Simulation summary

According to r2SCAN, monoclinic magnesium nickel platinum sulfide (Mg4NiPtS8) (space group C2/m) (-0.8% [100] uniaxial strain) has a lattice constant a of 12.58 Å, a unit cell dimension b of 7.142 Å, a cell parameter along the c axis of 7.300 Å, a crystal density of 3.730 g/cm³, an avg. NN distance rNN of 2.370 Å and a shortest S–X distance (X in the first shell) of 2.295 Å. At the HSE06 level, cubic KYHfTiO6 (space group F-43m) (pressurized to 4 GPa) shows a lattice constant a of 7.880 Å, a crystal density of 6.113 g/cm³, an avg. NN distance rNN of 2.100 Å, a shortest O–X distance (X in the first shell) of 1.914 Å, a longest O bond length in the first coordination shell of 2.026 Å and a volume change of -1.976 %. At the PBEsol level, trigonal Pt-Cu-Al compound PtCu5Al4 (space group P3m1) shows a lattice constant a of 2.705 Å, a cell parameter along the c axis of 21.25 Å, a crystal density of 7.658 g/cm³ and an avg. NN distance rNN of 2.566 Å. At the r2SCAN level, cubic calcium indium oxide (CaIn5O8) (space group F-43m) shows a lattice constant a of 9.297 Å, a crystal density of 6.135 g/cm³, an avg. NN distance rNN of 2.192 Å, a shortest O–X distance (X in the first shell) of 2.188 Å and a longest O bond length in the first coordination shell of 2.242 Å. According to r2SCAN+D3(BJ), C16H6N4O4 (space group P21) (at 3 GPa) has a lattice constant a of 3.471 Å, a unit cell dimension b of 8.302 Å, a cell parameter along the c axis of 19.39 Å, a crystal density of 1.898 g/cm³, an avg. NN distance rNN of 1.202 Å and a shortest O–X distance (X in the first shell) of 1.220 Å. According to PBEsol, rhombohedral nickel cobalt germanide (NiCo4Ge2) (space group R-3m) has a lattice constant a of 3.872 Å, a cell parameter along the c axis of 18.99 Å, a crystal density of 8.885 g/cm³, an avg. NN distance rNN of 2.340 Å, a shortest Co–X distance (X in the first shell) of 2.317 Å and a longest Co bond length in the first coordination shell of 2.743 Å. According to PBEsol, orthorhombic Mn-Cu compound Mn3Cu (space group Pmmn) (-1.5% [001] uniaxial strain) (remark: doubtful) has a lattice constant a of 4.003 Å, a unit cell dimension b of 5.007 Å, a cell parameter along the c axis of 4.216 Å, a crystal density of 8.976 g/cm³, an avg. NN distance rNN of 2.431 Å and a shortest Mn–X distance (X in the first shell) of 2.428 Å. At the PBEsol level, tetragonal manganese mononitride (space group I4/mmm) shows a lattice constant a of 2.901 Å, a cell parameter along the c axis of 4.039 Å, a crystal density of 6.735 g/cm³, an avg. NN distance rNN of 2.019 Å, a shortest N–X distance (X in the first shell) of 2.019 Å and a longest N bond length in the first coordination shell of 2.052 Å. When it is measured, a = 2.994, c = 4.175 Å (synchrotron powder X-ray diffraction).